| Crystal | Symmetry | Case | Theory | Remark | Result | experiment |
|---|---|---|---|---|---|---|
| WZn<sub>3</sub>N<sub>4</sub> | P6<sub>3</sub>mc, No. 186 | - | DFT (r2SCAN) | - | volume 12.2 Å3/atom | - |
| HfPbO<sub>3</sub> | Amm2, No. 38 | - | r2SCAN with spin-orbit coupling | - | fraction of the CBM spin texture along a single axis (r2SCAN) 50 %; valley splitting at the valence band maximum (r2SCAN) 0.000 meV | - |
| Br₂H₂Th | #115 | - | optB86b-vdW | - | volume 23.3 Å3/atom | - |
| InO | I4/mmm, No. 139 | temperature: 300 | Boltzmann equation in PET-MAD, on a structure that the potential relaxed and DFT didn't | - | coherence fraction κ<sub>C</sub>/κ<sub>L</sub> at 300 K (MLIP, BTE) 2 %; fractional four-phonon scattering rate Γ<sub>4</sub>/Γ<sub>tot</sub> of heat-carrying phonons at 300 K from the Boltzmann transport equation (BTE) using an ML interatomic potential 8 %; Λ<sub>50</sub> at 300 K (phonon BTE, MLIP) 51.9 nm | - |
| KRbGe<sub>2</sub>I<sub>6</sub> | P2<sub>1</sub>, No. 4 | - | DFT (r2SCAN) | - | calculated density 4.29 g/cm3; energy relative to competing phases 2 meV per atom; cohesive energy of the solid 2.57 eV per atom | - |
| ThLi<sub>2</sub>As<sub>2</sub> | P-3m1, No. 164 | - | HSE06+D3 | - | calculated E<sub>gap</sub> 1.37 eV | - |
| CaLi<sub>2</sub>SiO<sub>4</sub> | I-42m, No. 121 | - | DFT (r2SCAN) | without LO-TO splitting | highest phonon wavenumber at q = 0 (without LO–TO splitting) 889 cm-1 | - |
| Ag₂PbTh₂Tl | #156 | - | DFT (r2SCAN) | - | calculated E<sub>gap</sub> 0.00 eV | - |
| PdBaRa | P2<sub>1</sub>3, No. 198 | - | r2SCAN+rVV10 | - | calculated density 6.21 g/cm3; energy relative to competing phases 41 meV per atom; cohesive energy of the solid 3.13 eV per atom; DOS at E<sub>F</sub> 0.21 per eV per atom | - |
| Li<sub>3</sub>H | R-3m, No. 166 | - | DFT (r2SCAN) | - | calculated density 0.65 g/cm3; cohesive energy of the solid 1.95 eV per atom; DOS at E<sub>F</sub> 0.216 per eV per atom | - |
| GeS<sub>2</sub> | Cmc2<sub>1</sub>, No. 36 | gap: HSE06, wavelength: 589, thickness: 500 | r2SCAN with independent particles and HSE06's gap, at long wavelengths | - | index of refraction n(λ → ∞) at the independent-particle level 2.31; long-wavelength birefringence in the independent-particle approximation 0.033 | GeS2 (amorphous): refractive index 2.1635 (at 532 nm) |
| SnAg<sub>2</sub>Na<sub>2</sub> | R-3m, No. 166 | - | r2SCAN, from the optical spectrum | - | Drude plasma frequency 5.29 eV | - |
| PbCN<sub>2</sub> | C2/m, No. 12 | - | r2SCAN+rVV10 | - | hole effective mass in the heaviest direction 16.81 mₑ; energy separation between the highest and second-highest valence bands at the VBM k-point 0.32 eV; smallest splitting between the lowest and next conduction bands near the conduction band minimum 0.69 eV; closest approach in energy of the top valence band to the next lower band around the VBM 0.08 eV; hole effective mass along the lightest in-plane direction 0.35 mₑ; in-plane m*<sub>h</sub>,max/m*<sub>h</sub>,min 6.6 | - |
| In2S3 | I41/amd | - | r2SCAN+rVV10 | - | ε<sub>s</sub> 12.3 | static permittivity 13.5 (β, 300 K, n-type) |
| TlCu2S2 | I4/mmm | - | DFT (r2SCAN) | - | smallest principal value of the plasma frequency tensor 1.83 eV; largest principal value of the plasma frequency tensor 3.32 eV; r.m.s. velocity on the Fermi surface 3.53 10⁵ m/s; ρλ product 21.3 10⁻¹⁶ Ω m²; ρλ along the best axis 16.3 10⁻¹⁶ Ω m²; highest ρλ among the transport axes 54.3 10⁻¹⁶ Ω m² | - |
| Bi2S3 | R-3m | - | r2SCAN+rVV10 | - | volume 26.2 Å3/atom | Bi2S3 (Pnma): volume 24.91 Å³/atom (diffraction) |